Calculated properties

Task: estimate the PW91 result for KAuMnS2 [I-4m2] (remark: not the ground state).
Answer: net magnetization 1.0 Bohr magnetons per atom

Q: What does LDA give for MoVS4 [P-6m2, hexagonal] (at 2 gigapascals)?
A: The net magnetization is 0.0 Bohr magnetons per atom.

Q: What does MS2 give for Fe2Co3Ni3 [P-4m2, tetragonal]?
A: The net magnetization is 1.6 Bohr magnetons per atom.

Experimentally, FePd (alloy, Fm-3m) has a saturation moment per atom of 1.685 μB (magnetic induction).
Task: estimate the BLYP result for L10 FePd.
Answer: net magnetization 1.6 Bohr magnetons per atom